Within PBEsol, K2AgVSe4 (Fddd, No. 70) (-3% biaxial strain in the (001) plane) is found to have a longest V–neighbour distance in the first coordination sphere of 2.302 angstrom and a lattice strain Δd/d0 of the (001) planes of 2.226 %.
Within PBEsol, YbZrWO6 (P4mm, No. 99) is found to have a cell volume per atom of 13.6 Å3/atom.
Within PBEsol, MgHg2PbS4 (P3m1, No. 156) is found to have a formation energy per atom of -0.49 eV per atom.
CdGeBi2 (P-4m2, No. 115) was studied in PBEsol, where its cell volume per atom equals 27.2 Å3/atom.
Zr3V2GaSn3 (P63/mcm, No. 193) was studied in PBE, where its formation energy per atom equals -0.39 eV per atom.
Within PBE+D3(BJ), VS2 (vanadium disulfide) (P-3m1, No. 164) is found to have a D_calc of 3.985 g cm⁻³, an average nearest-neighbour interatomic distance of 2.332 angstrom, a unit-cell parameter a of 3.140 angstrom, a lattice parameter c of 5.614 angstrom and a V-site bond length averaged over the 6 nearest neighbours of 2.332 angstrom. When VS2 (P-3m1) is measured, a = 3.221, c = 5.755 Å (octahedral coordination).
YSbTeSe (R3m, No. 160) was studied in LDA, where its formation energy per atom equals -0.68 eV per atom.
Mo3VS8 (Imm2, No. 44) was studied in r²SCAN (remark: doubtful: it includes the strain energy of another functional's geometry), where its formation energy per atom equals -0.99 eV per atom.
A two-dimensional (2D) nanosheet of Hf2SSe2Te was studied in optB86b-vdW (remark: doubtful), where its work function Φ equals 5.16 eV.
Cu4SnSiO8 (F-43m, No. 216) was studied in PBE, where its cell volume per atom equals 10.8 Å3/atom.
SnBi2Sb2Te7 (P-3m1) was studied in PBE+D3(BJ), where its cell volume per atom equals 32.3 Å3/atom.
AlB2-type VB2 (P6/mmm) was studied in LDA, where its cell volume per atom equals 7.6 Å3/atom. When it is measured, the volume is 7.93 Å³/atom (295 K, diffraction).
Within PBEsol, a two-dimensional (2D) nanosheet of HfVSiGeTe8 (remark: doubtful) is found to have an electron affinity of 4.07 eV.
CdZnS2 (P3m1, No. 156) (+2.4% biaxial strain in the (10-10) plane) was studied in revPBE, where its CBM effective mass equals 0.15 m₀.
Within LDA, AlBN2 (P3m1, No. 156) (+2% biaxial strain in the (0001) plane, other dimensions held) is found to have a calculated band-gap energy of 4.29 eV.
Within HSE06@PBE, Y3Ge6N11 (P4bm, No. 100) (+1.5% biaxial strain in the (001) plane) is found to have a calculated band-gap energy of 3.95 eV.
MnSe2 (Pa-3) (+3% biaxial strain in the (001) plane) was studied in PBEsol (remark: not the ground state), where its DOS within ~0.4 eV of EF equals 0.792 states/eV per atom, its spin polarization ratio near the Fermi energy equals -75.94 %, its maximum local spin moment equals 1.174 μ_B and its average of the two in-plane principal stresses (tension taken as positive) equals 8.315 GPa. In the lab, unstrained MnSe2 (pyrite, Pa-3) shows an ordered moment of 5 μB (for Mn).
HfNbCl6 (Fm-3m, No. 225) was studied in PBEsol, where its D_calc equals 3.511 g cm⁻³, its average nearest-neighbour interatomic distance equals 2.425 angstrom, its unit-cell parameter a equals 9.711 angstrom and its Hf-site bond length averaged over the 6 nearest neighbours equals 2.432 angstrom.
Within MACE-MPA-0 (machine-learned potential), Mn2FeVO6 (P4/mmm, No. 123) (remark: without LO-TO splitting) is found to have a top zone-centre optical mode of 692 cm-1.
Within PET-OMAD-S (machine-learned potential), Pb3Sb (Pm, No. 6) is found to have a lowest zone-center optical phonon frequency (negative if imaginary) of 15.58 cm-1.
Within PBE, ScNbO4 (P-4m2) (at 3 GPa) is found to have a calculated lowest direct band-gap energy E_dir of 2.250 eV. Experiment gives ScNbO4 (P2/c) an optical gap of 4.8 eV (from a fit with excitons, not a Tauc plot, at room temperature, by diffuse reflectance, on a powder).
Mg2SnGeO6 (R3) was studied in MACE-MPA-0 (machine-learned potential), where its bulk modulus K equals 150 GPa.
GeSiO4 (I41md, No. 109) (-1% uniaxial strain along [110]) was studied in PBEsol, where its average transverse strain equals 0.321 %.
Within PBE, PtNi3 (C2/m, No. 12) (no spin) is found to have a cell volume per atom of 12.2 Å3/atom.
Ge5As3 (P4/mmm, No. 123) (P4/mmm order with 42% unlike pairs) was studied in PBE, where its D_calc equals 6.069 g cm⁻³, its average nearest-neighbour interatomic distance equals 2.697 angstrom, its unit-cell parameter a equals 5.462 angstrom and its lattice parameter c equals 5.393 angstrom.
Li2SrSnS4 (I-42m) (+2.4% uniaxial strain along [100]) was studied in PBE, where its calculated band-gap energy equals 2.41 eV. Measurements on unstrained Li2SrSnS4 (tetragonal, I-42m) find a band gap of 3.1 eV.
Within r²SCAN, In2TeS (Fmmm) (+0.8% biaxial strain in the (001) plane) is found to have a cell volume per atom of 30.5 Å3/atom.
Sn3PbGe4Si4 (Cm, No. 8) (+1% uniaxial strain along [010]) was studied in revTPSS, where its DOS within ~0.4 eV of EF equals 0.062 states/eV per atom.
Within PBE, A15 Nb3Si (Pm-3n, No. 223) (on the lattice of Nb3Ge) is found to have a DOS within ~0.2 eV of EF of 1.337 states/eV per atom.
CuMnO2 (P-1) (at 10 GPa) was studied in HSE06, where its net magnetization equals 0.00 Bohr magnetons per atom.
scheelite-type silver perrhenate (+3.6% biaxial strain in the (100) plane, other dimensions held) was studied in r²SCAN, where its average nearest-neighbour interatomic distance equals 1.887 angstrom, its smallest first-neighbour distance of silver equals 2.566 angstrom and its longest Ag–neighbour distance in the first coordination sphere equals 2.717 angstrom.
Within PBE, Pb2CGe (R3m) is found to have a calculated band-gap energy of 0.00 eV.